First-principles data

At the PET-OMat-S (machine-learned potential) level, Cs3RbAu7Sn2 in R3m shows an arithmetic mean of the Voigt and Reuss shear moduli of 11.07 GPa, a Young's modulus (Voigt–Reuss–Hill average) of 29.78 GPa, a highest zone-center phonon frequency of the computed cell of 163.6 cm⁻¹, a mixing energy relative to Cs4Au7Sn2 and Rb4Au7Sn2 in the R-3m structure of 1.318 meV atom⁻¹, an isotropic Poisson ratio (VRH) of 0.345 and a polycrystalline longitudinal sound velocity of 2.389 km/s.

According to r2SCAN meta-GGA, B2AsN in P-4m2 has an arithmetic mean of the Voigt and Reuss shear moduli of 183.1 GPa, a Young's modulus (Voigt–Reuss–Hill average) of 424.0 GPa, a mixing energy relative to BAs and BN in the F-43m structure of 757.6 meV atom⁻¹, an isotropic Poisson ratio (VRH) of 0.158, a polycrystalline longitudinal sound velocity of 9.693 km/s and a v_t (polycrystal) of 6.180 km/s.

According to DFT (PBEsol), Pb4SeS3 in Pm-3m has an arithmetic mean of the Voigt and Reuss shear moduli of 30.88 GPa, a Young's modulus (Voigt–Reuss–Hill average) of 78.02 GPa, a mixing energy relative to PbSe and PbS in the Fm-3m structure of 10.16 meV atom⁻¹, an isotropic Poisson ratio (VRH) of 0.263, a polycrystalline longitudinal sound velocity of 3.572 km/s and a v_t (polycrystal) of 2.025 km/s.

According to DFT (PBEsol), InSc2GaO6 in R3 has an arithmetic mean of the Voigt and Reuss shear moduli of 74.16 GPa, a Young's modulus (Voigt–Reuss–Hill average) of 196.4 GPa, a C11 of 310.2 GPa, a C12 of 162.2 GPa, a C13 of 123.1 GPa and a C33 of 254.3 GPa.

According to PET-OMAD-S (machine-learned potential), Ru3AlSi2 in P-3m1 has an arithmetic mean of the Voigt and Reuss shear moduli of 110.8 GPa, a Young's modulus (Voigt–Reuss–Hill average) of 286.9 GPa, a highest zone-center phonon frequency of the computed cell of 352.5 cm⁻¹, a mixing energy relative to RuAl and RuSi in the Pm-3m structure of -69.90 meV atom⁻¹, an isotropic Poisson ratio (VRH) of 0.295 and a polycrystalline longitudinal sound velocity of 6.663 km/s.

According to Stillinger-Weber (force field), Zn3CdTe2Se2 in Cmm2 has an arithmetic mean of the Voigt and Reuss shear moduli of 28.59 GPa, a Young's modulus (Voigt–Reuss–Hill average) of 74.64 GPa, a highest zone-center phonon frequency of the computed cell of 306.7 cm⁻¹, a mixing energy relative to Zn3CdTe4 and Zn3CdSe4 in the P-43m structure of 17.78 meV atom⁻¹, an isotropic Poisson ratio (VRH) of 0.305 and a polycrystalline longitudinal sound velocity of 4.274 km/s.

According to DFT (PBEsol), Cd2Zn2S3Se in Pm has an arithmetic mean of the Voigt and Reuss shear moduli of 22.61 GPa, a Young's modulus (Voigt–Reuss–Hill average) of 60.81 GPa and an isotropic Poisson ratio (VRH) of 0.345.

At the PET-MAD-S 1.6 (machine-learned potential) level, SnGeSeTe in R3m (remark: doubtful: it relaxed to a cell whose proportions differ from the given one's by over 8%) shows an arithmetic mean of the Voigt and Reuss shear moduli of 18.31 GPa, a Young's modulus (Voigt–Reuss–Hill average) of 44.96 GPa, a C11 of 68.85 GPa, a C12 of 16.55 GPa, a C13 of 20.90 GPa and a C33 of 24.52 GPa.

According to PET-OMat-S (machine-learned potential), IrCoGeSi in P21 has an arithmetic mean of the Voigt and Reuss shear moduli of 54.27 GPa, a Young's modulus (Voigt–Reuss–Hill average) of 144.3 GPa, an isotropic Poisson ratio (VRH) of 0.329, a polycrystalline longitudinal sound velocity of 4.412 km/s, a v_t (polycrystal) of 2.225 km/s and a θ_D from elastic constants of 313.3 K.

At the SevenNet-0 (machine-learned potential) level, HfZr2AlC4 in Pmmm shows an arithmetic mean of the Voigt and Reuss shear moduli of 141.7 GPa, a Young's modulus (Voigt–Reuss–Hill average) of 355.3 GPa and an isotropic Poisson ratio (VRH) of 0.253.

According to DFT-LDA, SnBiSbTe4 in R3m has an arithmetic mean of the Voigt and Reuss shear moduli of 26.75 GPa, a Young's modulus (Voigt–Reuss–Hill average) of 66.13 GPa, a C11 of 85.14 GPa, a C12 of 20.85 GPa and a C13 of 29.09 GPa.

According to MACE-MPA-0 (machine-learned potential), CoNi4Al3Si2 in Amm2 has an arithmetic mean of the Voigt and Reuss shear moduli of 52.50 GPa, a Young's modulus (Voigt–Reuss–Hill average) of 143.7 GPa, a highest zone-center phonon frequency of the computed cell of 358.2 cm⁻¹, a mixing energy relative to CoNi4Al5 and CoNi4Si5 in the Cmmm structure of -41.76 meV atom⁻¹, an isotropic Poisson ratio (VRH) of 0.368 and a polycrystalline longitudinal sound velocity of 6.357 km/s.

According to DFT (PBEsol), Al4SbAs3 in P-43m has an arithmetic mean of the Voigt and Reuss shear moduli of 36.05 GPa, a Young's modulus (Voigt–Reuss–Hill average) of 91.61 GPa, a C11 of 99.49 GPa, a C12 of 50.10 GPa, a C44 of 46.46 GPa and an isotropic Poisson ratio (VRH) of 0.271.

According to PET-OMat-S+D3(BJ) (machine-learned potential), CdZn5Se5Te in Cm has an arithmetic mean of the Voigt and Reuss shear moduli of 23.14 GPa, a Young's modulus (Voigt–Reuss–Hill average) of 61.19 GPa and an isotropic Poisson ratio (VRH) of 0.322.

According to DFT (PBEsol), Sr2SnTiO6 in P4/mmm has an arithmetic mean of the Voigt and Reuss shear moduli of 102.4 GPa, a Young's modulus (Voigt–Reuss–Hill average) of 255.9 GPa, a C11 of 306.6 GPa, a C12 of 114.1 GPa, a C13 of 93.55 GPa and a C33 of 316.9 GPa.

At the PET-OMat-S (machine-learned potential) level, Ca2I3Br in C2/m shows an arithmetic mean of the Voigt and Reuss shear moduli of 8.20 GPa, a Young's modulus (Voigt–Reuss–Hill average) of 20.71 GPa, a highest zone-center phonon frequency of the computed cell of 193.9 cm⁻¹, a mixing energy relative to CaBr2 and CaI2 in the Pnnm structure of 6.952 meV atom⁻¹, an isotropic Poisson ratio (VRH) of 0.263 and a polycrystalline longitudinal sound velocity of 2.634 km/s.

According to SevenNet-0 (machine-learned potential), Bi3YLu2O9 in P31m has an arithmetic mean of the Voigt and Reuss shear moduli of 19.89 GPa, a Young's modulus (Voigt–Reuss–Hill average) of 56.77 GPa, a highest zone-center phonon frequency of the computed cell of 504.6 cm⁻¹, an isotropic Poisson ratio (VRH) of 0.427, a polycrystalline longitudinal sound velocity of 4.099 km/s and a v_t (polycrystal) of 1.464 km/s.

According to SevenNet-l3i5 (machine-learned potential), MgZn4O5 in R3m has an arithmetic mean of the Voigt and Reuss shear moduli of 40.63 GPa, a Young's modulus (Voigt–Reuss–Hill average) of 110.4 GPa, a C11 of 203.0 GPa, a C12 of 101.7 GPa, a C13 of 85.53 GPa and a C33 of 217.6 GPa.

At the MACE-MPA-0 (machine-learned potential) level, SnSi3 in P3m1 shows an arithmetic mean of the Voigt and Reuss shear moduli of 31.96 GPa, a Young's modulus (Voigt–Reuss–Hill average) of 83.18 GPa, a C11 of 110.8 GPa, a C12 of 51.48 GPa, a C13 of 39.20 GPa and a C33 of 149.1 GPa.

At the EAM (force field) level, FeCoNi in P2/m shows an arithmetic mean of the Voigt and Reuss shear moduli of 56.08 GPa and a Young's modulus (Voigt–Reuss–Hill average) of 150.1 GPa. In experiments on FeCoNi (alloy, Fm-3m), the shear modulus is 65 GPa (isotropic average from single-crystal sound velocities). In experiments on FeCoNi (Fm-3m), the Young's modulus is 162 GPa (polycrystal).

At the PET-OMat-S (machine-learned potential) level, TaNb3P4 in Pmm2 shows an arithmetic mean of the Voigt and Reuss shear moduli of 120.7 GPa, a Young's modulus (Voigt–Reuss–Hill average) of 298.8 GPa, a highest zone-center phonon frequency of the computed cell of 405.0 cm⁻¹, an isotropic Poisson ratio (VRH) of 0.238, a polycrystalline longitudinal sound velocity of 6.837 km/s and a v_t (polycrystal) of 4.010 km/s.

At the DFT (PBEsol) level, MgCdGa4O8 in F-43m shows an arithmetic mean of the Voigt and Reuss shear moduli of 64.53 GPa, a Young's modulus (Voigt–Reuss–Hill average) of 172.2 GPa, a highest zone-center phonon frequency of the computed cell of 731.0 cm⁻¹, a mixing energy relative to MgGa2O4 and CdGa2O4 in the Fd-3m structure of 12.41 meV atom⁻¹, an isotropic Poisson ratio (VRH) of 0.335 and a polycrystalline longitudinal sound velocity of 6.659 km/s.

At the PET-OMat-S (machine-learned potential) level, Al4P3N in P-43m shows an arithmetic mean of the Voigt and Reuss shear moduli of 54.50 GPa, a Young's modulus (Voigt–Reuss–Hill average) of 138.1 GPa, a highest zone-center phonon frequency of the computed cell of 493.2 cm⁻¹, a mixing energy relative to AlN and AlP in the F-43m structure of 171.1 meV atom⁻¹, an isotropic Poisson ratio (VRH) of 0.267 and an empirical Vickers hardness estimate of 8.229 GPa.

At the DFT (PBEsol) level, Si3Ge5 in P-43m shows an arithmetic mean of the Voigt and Reuss shear moduli of 55.04 GPa, a Young's modulus (Voigt–Reuss–Hill average) of 133.6 GPa, an isotropic Poisson ratio (VRH) of 0.213, an empirical Vickers hardness estimate of 8.311 GPa, a polycrystalline longitudinal sound velocity of 5.931 km/s and a v_t (polycrystal) of 3.580 km/s.

According to PET-MAD-S 1.6 (machine-learned potential), Ga4AlP5 in Imm2 has an arithmetic mean of the Voigt and Reuss shear moduli of 48.81 GPa, a Young's modulus (Voigt–Reuss–Hill average) of 121.3 GPa, an isotropic Poisson ratio (VRH) of 0.243, an empirical Vickers hardness estimate of 7.371 GPa, a polycrystalline longitudinal sound velocity of 6.172 km/s and a v_t (polycrystal) of 3.598 km/s.

At the SevenNet-l3i5 (machine-learned potential) level, Ru2CoNi in Pmmm shows an arithmetic mean of the Voigt and Reuss shear moduli of 89.69 GPa, a Young's modulus (Voigt–Reuss–Hill average) of 240.0 GPa, an isotropic Poisson ratio (VRH) of 0.338, a polycrystalline longitudinal sound velocity of 5.821 km/s, a v_t (polycrystal) of 2.881 km/s and a θ_D from elastic constants of 417.3 K.

At the MACE-MPA-0 (machine-learned potential) level, CoCu3 in Pm-3m shows an arithmetic mean of the Voigt and Reuss shear moduli of 56.54 GPa, a Young's modulus (Voigt–Reuss–Hill average) of 149.6 GPa, a highest zone-center phonon frequency of the computed cell of 238.9 cm⁻¹, a mixing energy relative to Co and Cu in the Fm-3m structure of 154.9 meV atom⁻¹, an isotropic Poisson ratio (VRH) of 0.323 and a polycrystalline longitudinal sound velocity of 4.948 km/s.

According to PET-OMAD-S (machine-learned potential), ZnSiAsBi in R3m has an arithmetic mean of the Voigt and Reuss shear moduli of 22.89 GPa, a Young's modulus (Voigt–Reuss–Hill average) of 59.47 GPa, a C11 of 99.91 GPa, a C12 of 41.42 GPa, a C13 of 21.78 GPa and a C33 of 81.04 GPa.

According to PET-MAD-S 1.6 (machine-learned potential), ScInN2 in C2/m has an arithmetic mean of the Voigt and Reuss shear moduli of 118.5 GPa, a Young's modulus (Voigt–Reuss–Hill average) of 295.3 GPa, an isotropic Poisson ratio (VRH) of 0.246, a polycrystalline longitudinal sound velocity of 7.338 km/s, a v_t (polycrystal) of 4.261 km/s and a θ_D from elastic constants of 615.9 K.

At the PET-OMat-S (machine-learned potential) level, In3GaP4 in P-43m shows an arithmetic mean of the Voigt and Reuss shear moduli of 33.64 GPa, a Young's modulus (Voigt–Reuss–Hill average) of 85.55 GPa, a mixing energy relative to InP and GaP in the F-43m structure of 14.27 meV atom⁻¹, an isotropic Poisson ratio (VRH) of 0.272, an empirical Vickers hardness estimate of 5.080 GPa and a polycrystalline longitudinal sound velocity of 4.896 km/s.

According to PET-MAD-S 1.6+D3(BJ) (machine-learned potential), Sb6SSe4Te4 in Cm has an arithmetic mean of the Voigt and Reuss shear moduli of 18.43 GPa, a Young's modulus (Voigt–Reuss–Hill average) of 45.92 GPa and an isotropic Poisson ratio (VRH) of 0.246.

At the PET-OMat-S (machine-learned potential) level, Pt6LiPd3 in Pm shows an arithmetic mean of the Voigt and Reuss shear moduli of 58.98 GPa, a Young's modulus (Voigt–Reuss–Hill average) of 160.4 GPa, a highest zone-center phonon frequency of the computed cell of 379.2 cm⁻¹ and a mixing energy relative to Pt3Pd2 and Pt3Li2 in the R-3m structure of -25.69 meV atom⁻¹.